PET-OMat-S (machine-learned potential) gives the titanium cobalt nickel silicide TiCoNi2Si4 (Pm) a G_H of 48.47 GPa, an E_Hill of 130.7 GPa, a ν_H of 0.348, a polycrystalline longitudinal elastic wave velocity v_l of 6.191 km/s, a polycrystalline transverse sound velocity of 2.986 km/s and an elastic Debye temperature θ_D of 426.6 K. Stillinger-Weber (force field) gives the cadmium mercury sulfide Cd4HgS5 (P3m1) a G_H of 37.64 GPa, an E_Hill of 94.04 GPa, a C11 of 115.0 GPa, a C12 of 37.91 GPa, a C13 of 34.14 GPa and a C33 of 120.0 GPa. SevenNet-l3i5 (machine-learned potential) predicts that WCrAl10 (P312) has a G_H of 38.26 GPa, an E_Hill of 103.5 GPa, a C11 of 163.4 GPa, a C12 of 96.86 GPa, a C13 of 87.96 GPa and a C33 of 181.7 GPa. PBEsol gives MgZnO2 (R-3m) a G_H of 84.43 GPa, an E_Hill of 217.5 GPa and a ΔE relative to Cm of 0.84 meV atom⁻¹. SevenNet-l3i5 (machine-learned potential) gives the gallium aluminum nitride Ga2AlN3 (Imm2) a G_H of 97.32 GPa and an E_Hill of 246.8 GPa. PET-OMAD-S (machine-learned potential) predicts that the tantalum molybdenum nitride Ta5MoN6 (Pmm2) has a G_H of 197.0 GPa, an E_Hill of 490.9 GPa, a ν_H of 0.246, a polycrystalline longitudinal elastic wave velocity v_l of 6.401 km/s, a polycrystalline transverse sound velocity of 3.713 km/s and an elastic Debye temperature θ_D of 560.1 K. SevenNet-l3i5 (machine-learned potential) gives FePt2Ni intermetallic (Pmmm) a G_H of 76.63 GPa, an E_Hill of 201.7 GPa, a ν_H of 0.316, a polycrystalline longitudinal elastic wave velocity v_l of 4.303 km/s, a polycrystalline transverse sound velocity of 2.232 km/s and an elastic Debye temperature θ_D of 311.5 K. EAM (force field) predicts that CoTi intermetallic (Pm-3m) (remark: not the ground state) has a G_H of 29.99 GPa, an E_Hill of 83.50 GPa, a C11 of 132.6 GPa, a C12 of 127.3 GPa and a C44 of 87.65 GPa. Experimentally, it has a shear modulus of 54 GPa, a Young's modulus of 143 GPa, a C11 of 203 GPa (rectangular parallelepiped resonance), a C12 of 129 GPa (rectangular parallelepiped resonance) and a C44 of 68 GPa (rectangular parallelepiped resonance). MACE-MPA-0 (machine-learned potential) predicts that Fe7Mo intermetallic (Im-3m) has a G_H of 80.90 GPa, an E_Hill of 212.8 GPa, a C11 of 255.4 GPa, a C12 of 159.7 GPa, a C44 of 115.1 GPa and a ν_H of 0.315. PBE gives 2H-CuScO2 a G_H of 46.68 GPa, an E_Hill of 125.7 GPa, a C11 of 204.3 GPa, a C12 of 65.36 GPa and a C13 of 95.53 GPa. PET-OMat-S (machine-learned potential) predicts that Ga2AlPSb2 (P3m1) has a G_H of 30.32 GPa, an E_Hill of 76.11 GPa, a C11 of 95.02 GPa, a C12 of 32.32 GPa, a C13 of 25.53 GPa and a C33 of 109.8 GPa. PET-MAD-S 1.6 (machine-learned potential) predicts that antiperovskite La3PbC has a G_H of 39.70 GPa, an E_Hill of 98.95 GPa, a C11 of 122.9 GPa, a C12 of 35.98 GPa, a C44 of 37.37 GPa and a ν_H of 0.246.